[RPBE] Fe₂MoAl(1 1 0) surface (Fm3̄m): DFT-RPBE adsorption energy Ead of molecularly adsorbed H₂O = -0.29 eV
[HSE] SnO (Cmcm): calculated band gap Eg = 1.76 eV [measured: SnO (P4/nmm): band gap 0.7 eV]
[r²SCAN] Cu₂HfSn(112̄0) surface (P6₃/mmc): work function φ = 4.70 eV
[r2SCAN+rVV10] CaIrBe (P4/nmm) (remark: the magnetic order is undecided): magnetic moment per atom = 0.03 μ_B/atom